We ran DFT-PBEsol on cubic Zn2C (space group Fm-3m, #225) and found that its crystal density is 6.993 g cm⁻³, its average nearest-neighbor distance ⟨dNN⟩ is 2.225 Å, its a is 5.138 Å and its mean separation ⟨d⟩ between zinc and its 4 closest neighbors is 2.225 Å.
When orthorhombic SnGeO4 (space group Cmmm, #65) is calculated with DFT (r2SCAN), the crystal density is 6.593 g cm⁻³, the average nearest-neighbor distance ⟨dNN⟩ is 1.924 Å, the a is 6.437 Å, the cell parameter along the b axis is 6.551 Å, the lattice parameter c is 3.050 Å and the mean separation ⟨d⟩ between germanium and its 6 closest neighbors is 1.920 Å.
When cubic RhSbS (space group P213, #198) is calculated with vdW-DF2, the directionally averaged hole effective mass (harmonic mean) is 0.425 m_0.
We ran SevenNet-0 (machine-learned potential) on HfPtNi4 (space group F-43m) and found that its enthalpy of formation is -0.6 eV/atom.
When orthorhombic AgNi (space group Cmmm, #65) is calculated with DFT-PBEsol, the enthalpy of formation is 0.2 eV/atom.
When an atomically thin sheet of NbS2H (2L, θ = 180°, S atop Nb) is calculated with HSE03, the ionization potential is 6.7 eV.
When CoRhIn4 (space group Pmmm) (2 + 2 superlattice) is calculated with DFT (r2SCAN), the mean density of states in a window of roughly ±0.4 eV centred on EF is 0.553 states/eV per atom.
We ran r2SCAN+D3(BJ)-ATM on cubic Ag4SbBi (space group F-43m, #216) and found that its enthalpy of formation is 0.1 eV/atom.
When rocksalt NbC is calculated with DFT (LDA), the volume is 11 Å³/atom. As measured, NbC (Fm-3m) has a volume of 11.16 Å³/atom (diffraction).
We ran SevenNet-l3i5 (machine-learned potential) on cubic MoPt3 (space group Pm-3m, #221) and found that its volume is 16 Å³/atom.
We ran AM05 on Hf2Ge (space group I4/mcm) and found that its volume is 19 Å³/atom.
We ran SevenNet-l3i5 (machine-learned potential) on trigonal PdPtTe2 (space group P-3m1, #164) (1:1 superlattice) and found that its B0 is 100 GPa.
When tetragonal La2Rh2Pd2BiSbAs2 (space group P4mm, #99) (1:1 superlattice) is calculated with DFT-PBEsol, the volume is 21 Å³/atom.
When trigonal SrCaO2 (space group P-3m1, #164) (3:3 superlattice) is calculated with DFT-PBEsol, the volume is 15 Å³/atom.
When an atomically thin sheet of Ni2AsSe2 is calculated with rev-vdW-DF2, the mean density of states in a window of roughly ±0.2 eV centred on EF is 0.541 states/eV per atom.
When tetragonal SrMgCoGa2 (space group P4/mmm, #123) is calculated with SOGGA, the mean density of states in a window of roughly ±0.4 eV centred on EF is 0.585 states/eV per atom and the near-EF spin polarization is 0.75 %.
When tetragonal Os4Ga (space group I4/m, #87) is calculated with PET-MAD-S 1.6 (machine-learned potential), the volume is 14 Å³/atom.
When tetragonal Ni2ZnHgGa2 (space group P-4m2, #115) (2:2 superlattice) is calculated with DFT (r2SCAN), the mean density of states in a window of roughly ±0.4 eV centred on EF is 0.397 states/eV per atom.
When hexagonal Ni3Sn (space group P63/mmc, #194) is calculated with r2SCAN-L, the calculated bandgap energy is 0.0 eV. In the lab, it shows a band gap of 0 eV (a metal, no gap).
We ran DFT-PBEsol on tetragonal PtCu3 (space group I4/mmm, #139) and found that its mean density of states in a window of roughly ±0.4 eV centred on EF is 0.325 states/eV per atom.
When rhombohedral NaLiTa2O6 (space group R3, #146) (1:1 superlattice) is calculated with SevenNet-l3i5 (machine-learned potential), the enthalpy of formation is -2.7 eV/atom.
When tetragonal GdAsO4 (space group I41/amd, #141) is calculated with optB88-vdW+U+SOC (remark: doubtful), the directionally averaged hole effective mass (harmonic mean) is 3.390 m_0.
When trigonal Cs3Rb3TeSe5 (space group P31m, #157) (1:1 superlattice) is calculated with DFT (r2SCAN), the strong optical absorption onset E_onset at 10 μm⁻¹ is 3.340 eV, the R(589 nm) is 12.21 %, the real refractive index (589 nm) is 2.074, the extinction coefficient κ (λ = 589 nm) is 0.019, the real refractive index (193 nm) is 1.265 and the extinction coefficient κ (λ = 193 nm) is 1.105.
We ran hybrid DFT (HSE06) on monoclinic Mg2Zn2Cd2S4TeSe (space group Cm, #8) (2:2 superlattice) and found that its calculated bandgap energy is 1.5 eV.